First-principles data

compound  space group  case  measured  theory  remark  result
tetragonal Pd2MnSb  P4/mmm  P4/mmm ordering, 33% unlike pairs  Pd2MnSb (Fm-3m): ordered moment 4.4 μB (for Mn, magnetic and neutron diffraction study)  GGA-PBE  -  density of states within about 0.4 eV of the Fermi energy 0.481 states/eV per atom; spin polarization around the Fermi energy -8.81 %; highest spin moment of any atom 3.866 μ_B; energy per atom referenced to the Fm-3m atomic arrangement 63.67 meV atom⁻¹
rhombohedral GaScN2  R-3m  -  -  HSEsol+SOC  -  computed E_g 2.60 eV
tetragonal TaTiBa2O6  P4/mmm  -  -  GGA-PBE  -  heat of formation -3.17 eV atom⁻¹
orthorhombic In2Ru  Fddd  -  -  rev-vdW-DF2  doubtful: it includes the strain energy of another functional's geometry  heat of formation 0.08 eV atom⁻¹
SrMnSb2  I-4m2  at 8 GPa  SrMnSb2 (orthorhombic Pnma) at ambient pressure: ordered moment 4 μB (single crystal, for Mn, 80 K, single-crystal neutron diffraction)  r²SCAN  -  highest spin moment of any atom 3.955 μ_B
monoclinic Sn3HfS7Se  Pm  +2% strain along the [100] axis, no transverse cell relaxation  -  B3LYP  doubtful: the step to a band edge, which was taken from another method's bands, may not hold here  computed E_g 0.85 eV
trigonal Cu2PdCo3  P3m1  -  -  GGA-PBEsol  -  magnetic moment per atom 0.90 μB/atom
alpha-tungstia  P4/nmm  [110] axis strained uniaxially by +3%  -  GGA-PBEsol  doubtful  ΔE vs. the undeformed cell 27.90 meV atom⁻¹; σ (uniaxial, tension positive) 12.02 GPa
tetragonal GeBiSbSe4  I-4m2  -  -  SCAN  doubtful: it includes the strain energy of another functional's geometry  heat of formation -0.15 eV atom⁻¹
hexagonal ReNbS4  P-6m2  -  -  rev-vdW-DF2  -  volume 18.4 Å³/atom
tetragonal ScH2F  P4/mmm  -  -  PET-MAD-S 1.6 (machine-learned potential)  -  volume 15.3 Å³/atom
germanium(II) selenide (GeSe)  -  2D sheet, both in-plane lattice constants changed by +1.5%  -  GGA-PBE  -  average electron effective mass 0.23 m0
ScSbSe2Te  R3m  -  -  LDA  -  computed direct gap E_g,dir 0.595 eV
indium mononitride (InN)  -  -  density 6.81 g/cm³ (298 K), a = 3.548, c = 5.703 Å  GGA-PBEsol  -  crystal density 6.946 g/cm3; mean NN distance 2.153 Å; unit cell dimension a 3.531 Å; cell parameter along the c axis 5.704 Å; ⟨d⟩ from the N site to its 4 NNs 2.155 Å
orthorhombic Hf2FeKO6  Amm2  -  -  HSE06  not the ground state  computed E_g 2.62 eV
trigonal titanium(IV) oxide (TiO2)  P3221  [1-100] axis strained uniaxially by +0.8%  unstrained TiO2 (rutile, P42/mnm): density 4.3 g/cm³ (specific gravity)  r²SCAN  -  unit cell dimension a 5.752 Å; cell parameter along the c axis 6.261 Å; crystal density 2.230 g/cm3; mean NN distance 1.812 Å; shortest bond length from Ti to its first coordination sphere 1.811 Å; maximum distance from Ti to its first-shell neighbors 1.813 Å
Hf2Ni3Si4  Cmce  +3% biaxial strain in the (001) plane  -  GGA-PBE  -  unit cell dimension a 5.347 Å; cell length b 14.09 Å; cell parameter along the c axis 6.741 Å; crystal density 8.441 g/cm3; mean NN distance 2.435 Å; shortest bond length from Si to its first coordination sphere 2.320 Å
monoclinic VGaLiO4  C2/c  -  -  PBE+U  -  magnetic moment per atom 0.00 μB/atom
trigonal Ge3Si3C2  P3m1  -  -  LDA  -  volume 17.0 Å³/atom
orthorhombic VTaS5  Pmm2  [100], [010] shear strain component = +0.75%  -  LDA  -  density of states within about 0.2 eV of the Fermi energy 0.309 states/eV per atom; ΔE vs. the undeformed cell 0.073 meV atom⁻¹; shear stress 0.137 GPa
LiAgSe  P21  +0.5% biaxial strain in the (001) plane  -  PET-OMat-S+D3(BJ) (machine-learned potential)  doubtful  ΔE vs. the undeformed cell 0.259 meV atom⁻¹; mean in-plane normal stress in the tension-positive convention 0.458 GPa
monoclinic Ge4SSe3  Pm  -  -  rev-vdW-DF2  -  average electron effective mass 0.25 m0
ZrSnS4  P2/m  -  -  PBE+D3(BJ)  -  unit cell dimension a 5.714 Å; cell length b 3.639 Å; cell parameter along the c axis 6.400 Å; crystal density 4.223 g/cm3; mean NN distance 2.555 Å; β (conventional cell) 91.98 degrees
ZrPbBr6  -  2D sheet, both in-plane lattice constants changed by +1.5%  -  HSE06@PBE  -  valence band maximum below the vacuum level 7.67 eV